Calculated properties

RhPtAl2 (P4/mmm, #123) was studied in LDA, where its volume equals 13.5 Å³/atom.

Within rigid-ion Morse (force field), MgZnO2 (P3m1, #156) (uniaxial strain ε = +4.5% along [0001]) is found to have a volume of 12.0 Å³/atom.

InAlPAs (P3m1, #156) was studied in GFN1-xTB (tight binding), where its volume equals 23.7 Å³/atom.

Within optB88-vdW, graphite (C) (P63/mmc, #194) (at 4 gigapascals) is found to have a volume of 8.2 Å³/atom. Experimentally, C (P63/mmc) at ambient pressure has a volume of 8.82 Å³/atom (diffraction).

CsCl-type MgPd (+1% equibiaxial strain in (001)) was studied in PBEsol, where its volume equals 15.4 Å³/atom. Experimentally, unstrained MgPd (Pm-3m) has a volume of 15.19 Å³/atom (diffraction).

InAlSb2 (P-4m2) was studied in r2SCAN, where its volume equals 32.2 Å³/atom.

Within r2SCAN, vacancy-ordered double perovskite Cs2SnCl6 (-0.5% equibiaxial strain in (001)) is found to have a volume of 31.6 Å³/atom. Measurements on unstrained Cs2SnCl6 (Fm-3m) find a volume of 30.77 Å³/atom (diffraction).

BP (P-6m2) was studied in PBEsol, where its volume equals 10.2 Å³/atom. In experiments on BP (F-43m), the volume is 11.77 Å³/atom (diffraction).

B2 RuAl (Pm-3m, #221) was studied in vdW-DF-cx, where its volume equals 13.3 Å³/atom. In the lab, RuAl (Pm-3m) shows a volume of 13.39 Å³/atom (diffraction).

Within r2SCAN, fcc Pt is found to have a volume of 15.3 Å³/atom. In experiments on it, the volume is 15.09 Å³/atom (diffraction).

CsCl-type MgAu was studied in PET-OMat-S (machine-learned potential), where its volume equals 18.0 Å³/atom. In experiments on it, the volume is 17.31 Å³/atom (diffraction).

rocksalt CaS (at 3 gigapascals) was studied in PBEsol+D3, where its volume equals 21.1 Å³/atom. When CaS (Fm-3m) at ambient pressure is measured, the volume is 23.03 Å³/atom (diffraction).